1. Cs2AgMnCl6 (Fm-3m): r2SCAN+rVV10 largest atomic moment 3.93 μB, magnetisation 0.18 T, size of the spin polarisation at Fermi level 100 %, lead of parallel spins over the best other order 69.9 meV per magnetic atom
2. monoclinic NiGaO$_{5}$P (C2/c, no. 15): r²SCAN formation energy -2.03 eV per atom
3. monoclinic CuN$_{2}$O$_{6}$ (P2$_{1}$/c, no. 14), kelvin: 600: PBEsol+DMFT on the frontier bands at 600 K, paramagnetic paramagnet's gap by DMFT on the frontier bands 3.4 eV, paramagnet's lasting local moment along one axis by DMFT on the frontier bands 1 μB, instantaneous local moment along one axis by DMFT on the frontier bands 1 μB
4. orthorhombic Sc$_{2}$CuKS$_{4}$ (Cmcm, no. 63): r2SCAN+rVV10 volume 19.9 Å³ per atom
5. cubic InAuPdGd (F$\bar{4}$3m, no. 216): r²SCAN largest atomic moment 7.07 μB, magnetisation 1.03 T, size of the spin polarisation at Fermi level 10 %, lead of parallel spins over the best other order 0.0 meV per magnetic atom
6. monoclinic Bi$_{2}$SnZr$_{5}$ (C2/c, no. 15): GGA-PBE computed band gap 0.00 eV
7. orthorhombic Ni$_{3}$CoTmB$_{4}$ (Pmm2, no. 25), non-spin-polarized: GGA-PBE (remark: 4f levels left out) computed band gap 0.00 eV
8. tetragonal AuAgI$_{2}$ (I$\bar{4}$2d, no. 122): r2SCAN+rVV10 density 6.87 g/cm³, energy above competing phases 123 meV/atom, cohesive energy 2.51 eV/atom
9. monoclinic LiBH$_{4}$ (Cc, no. 9): GGA-PBE density 0.71 g/cm³, energy above competing phases 12 meV/atom, cohesive energy 3.15 eV/atom [measured: LiBH4 (Pnma): density 0.666 g/cm³]
10. tetragonal Fe$_{4}$NaAs$_{4}$ (P4mm, no. 99): r²SCAN volume 21.4 Å³ per atom
11. monoclinic MnCaKO$_{4}$ (Cm, no. 8): r2SCAN+U volume 15.2 Å³ per atom
12. triclinic TeI$_{6}$ (P$\bar{1}$, no. 2): r2SCAN+rVV10 net magnetic moment 0.00 μB per atom
13. cubic ReMnBa$_{2}$O$_{6}$ (Fm$\bar{3}$m, no. 225): r2SCAN+U net magnetic moment 0.40 μB per atom [measured: saturation moment per atom 0.391 μB]
14. rhombohedral Al$_{2}$Rh$_{5}$TiSc$_{2}$ (R$\bar{3}$m, no. 166): r²SCAN density 7.92 g/cm³, energy above competing phases 16 meV/atom, cohesive energy 5.81 eV/atom, states at Fermi level 0.44 per eV per atom
15. CoNbTe2 (Pmna): r2SCAN+rVV10 largest atomic moment 1.16 μB, magnetisation 0.00 T, size of the spin polarisation at Fermi level 0.0 %, lead of parallel spins over the best other order -8 meV per magnetic atom
16. NaHg4F5 (Aem2): PET-MAD, harmonic (on a structure that the potential relaxed and DFT didn't) lowest optical phonon at Γ (negative if imaginary) by a learned potential -42 cm⁻¹, highest phonon at Γ without the LO shift by a learned potential 425 cm⁻¹, lowest phonon among the waves that double the cell (negative if imaginary) by a learned potential -44 cm⁻¹, most imaginary phonon (negative, or 0 if there is none) by a learned potential -44 cm⁻¹, top of the phonon spectrum by a learned potential 425 cm⁻¹
17. Sr2LaTaO6 (R-3): HSE formation energy -3.18 eV per atom
18. gamma-FeO$_{2}$H (Cmcm, no. 63): r²SCAN net magnetic moment 0.00 μB per atom
19. orthorhombic ordered ZrBr$_{1.5}$Cl$_{1.5}$ (Pmmn, no. 59): r2SCAN+rVV10 net magnetic moment 0.00 μB per atom
20. CaBe2(BO3)2 (P-1): AFQMC on cohesion (against r2SCAN) correction by AFQMC to the cohesive energy -0.10 eV per atom
21. rhombohedral Fe$_{2}$Ni$_{3}$Te$_{2}$O$_{12}$ (R3, no. 146): r²SCAN formation energy -1.26 eV per atom
22. orthorhombic MnI$_{2}$ (Pnma, no. 62): r2SCAN+U+rVV10 volume 33.7 Å³ per atom
23. monoclinic TaFeO$_{4}$ (P2/c, no. 13): r2SCAN+U density 7.61 g/cm³
24. titanite-type CaSi2O5 (C2/c): GGA-PBE net magnetic moment 0.00 μB per atom
25. monoclinic U$_{2}$Rb$_{2}$O$_{7}$ (P2$_{1}$/m, no. 11): r2SCAN+rVV10 net magnetic moment 0.00 μB per atom
26. rhombohedral TlSbS$_{2}$ (R$\bar{3}$m, no. 166): r2SCAN+rVV10 formation energy -0.37 eV per atom
27. tetragonal CrSO$_{4}$F (P4/n, no. 85): r2SCAN+U density 3.71 g/cm³, energy above competing phases 21 meV/atom
28. monoclinic Pt$_{3}$Tl$_{2}$Se$_{4}$ (P2/m, no. 10): HSE computed least direct gap 0.83 eV
29. monoclinic BaN$_{2}$H$_{4}$ (C2/m, no. 12): DD-RSH-CAM with spin-orbit coupling computed band gap 5.56 eV
30. monoclinic MoNiK$_{3}$O$_{5}$ (P2$_{1}$, no. 4): a learned potential, on a structure that the potential relaxed and DFT didn't volume by a learned potential, on a structure that it relaxed and DFT didn't 19.36 Å³ per atom, formation energy by a learned potential, on a structure that it relaxed and DFT didn't -1.851 eV per atom, energy above rivals by a learned potential, on a structure that it relaxed and DFT didn't 56 meV per atom
31. CsAg2F7 (Pmc21): r²SCAN mass that the first step gives off as F2 2.0 %
32. rhombohedral MgNaF$_{3}$ (R3c, no. 161): PBE0 net magnetic moment 0.00 μB per atom